At the mBJ level, CdNa<sub>2</sub>Ge<sub>2</sub>S<sub>6</sub> (Cc, monoclinic) (structure from r2SCAN relaxation) shows a calculated band-gap energy of 3.43 eV.
At the r2SCANh level, zircon-type lutetium orthovanadate (I4<sub>1</sub>/amd, tetragonal) shows a formation energy from the elements of -3.27 eV per atom.
At the PBEsol level, corundum-type vanadium(III) oxide shows a unit-cell edge length a of 4.777 Å and a c of 14.230 Å. Experimentally, V2O3 (R-3c) has a = 4.954 Å (corundum, X-ray diffraction).
At the revPBE+D3 level, CeTe3 (Cmcm) shows a spin moment per Ce atom of 0.66 Bohr magnetons.
According to r2SCAN+rVV10, vanadium aluminum carbide MAX phase (remark: the same as without the splitting, since it is a metal in r²SCAN+rVV10) has a frequency of the highest optical mode at Γ with LO–TO splitting of 705 cm⁻¹.
According to BEEF-vdW, Lu (lutetium) (P6<sub>3</sub>/mmc, hexagonal) has a cell volume per atom of 29.3 Å^3/atom. Experimentally, it has a volume of 29.50 Å³/atom (diffraction).
At the LAK level, scheelite strontium tungstate (remark: without LO-TO splitting) shows a highest optical phonon frequency at Γ of 935 cm⁻¹. Experimentally, SrWO4 (I41/a) has a highest zone-centre phonon of 921 cm⁻¹ (room-temperature Raman scattering).
At the B3LYP level, marcasite-type FeSe2 (Pnnm) shows a spin moment per Fe atom of 0.00 Bohr magnetons.
At the r²SCAN level, alpha-calcium silicon nitride shows a lattice parameter b of 10.186 Å and a c of 14.775 Å. When it is measured, a = 5.123, b = 10.207, c = 14.823 Å (150 K, X-ray diffraction, on the paper's own axes).
At the r2SCAN+rVV10 level, mixed-valence perovskite AuCsCl<sub>3</sub> shows a cell volume per atom of 29.1 Å^3/atom. Experiment gives it a volume of 30.49 Å³/atom (diffraction).
At the revPBE+D3 level, kyawthuite (bismuth antimonate) shows a unit-cell edge length a of 12.061 Å, a lattice parameter b of 4.952 Å, a c of 5.491 Å and an angle β between lattice vectors a and c of 106.36 deg. Measurements on BiSbO4 (C2/c) find b = 4.878 Å (single crystal, single-crystal XRD, on the paper's own axes).
According to r²SCAN, BaGa<sub>4</sub>Se<sub>7</sub> (BGSe) (Pc, monoclinic) has a calculated band-gap energy of 2.07 eV. Experimentally, BaGa4Se7 (Pc) has a band gap of 2.91 eV (80 K).
According to MS2, Rh<sub>3</sub>Ce (Pm-3m, cubic) has a unit-cell edge length a of 4.002 Å. Experimentally, it has a = 4.023 Å (diffraction).
According to rev-vdW-DF2, La<sub>3</sub>S<sub>4</sub> (I-43d, cubic) has a unit-cell edge length a of 8.688 Å. When La3S4 (I-43d) is measured, a = 8.72 Å.
According to PBE0, Ruddlesden-Popper Zr<sub>2</sub>Ba<sub>3</sub>S<sub>7</sub> (P4<sub>2</sub>/mnm, tetragonal) (after r2SCAN+rVV10 structural relaxation) has a calculated band-gap energy of 2.26 eV. In experiments on it, the band gap is 1.28 eV (single crystal, 295 K, photoluminescence peak).
According to LDA, Bi2Mo2O9 (P21/c) has a formation energy from the elements of -1.99 eV per atom.
At the PBE0 level, ZnS<sub>2</sub> (zinc disulfide) (Pa-3, cubic) shows a cell volume per atom of 17.6 Å^3/atom.
At the PBE0 level, chalcopyrite ZnSiP2 (I-42d) shows an electronic dielectric constant of 8.68. In experiments on it, the electronic permittivity is 9.6 (in the basal plane).
According to SCAN, K<sub>2</sub>CeP<sub>2</sub>O<sub>8</sub> (I4<sub>1</sub>/amd, tetragonal) has a unit-cell edge length a of 6.837 Å and a c of 17.671 Å. As measured, it has a = 7.032, c = 16.68 Å (diffraction).
According to DD-r2SCANH, HT-LCO (geometry optimized at the r²SCAN+U level) has a calculated smallest direct gap of 4.49 eV.
At the r²SCAN level, trirutile zinc tantalate shows a low-frequency dielectric constant of 35.8. As measured, ZnTa2O6 (Pbcn) has a static permittivity of 38 (ceramic, microwave frequency).
At the B3LYP level, HgBaSe<sub>2</sub> (Pmc2<sub>1</sub>, orthorhombic) (after r2SCAN+rVV10 structural relaxation) shows a calculated band-gap energy of 1.88 eV. In the lab, it shows a band gap of 1.56 eV (optical diffuse reflectance spectroscopy).
At the PBEsol, Reuss's bound at 300 K, on the crystal relaxed again in that level, GdB<sub>6</sub> (gadolinium hexaboride) (Pm-3m, cubic) shows a bulk modulus B of 165 GPa. When GdB6 (Pm-3m) is measured, the bulk modulus is 190 GPa (single crystal, 298 K, X-ray compression).
According to LDA, Ba<sub>5</sub>B<sub>3</sub>O<sub>9</sub>F (Pnma, orthorhombic) has a cell volume per atom of 15.2 Å^3/atom. Measurements on it find a volume of 16.12 Å³/atom (293 K, diffraction).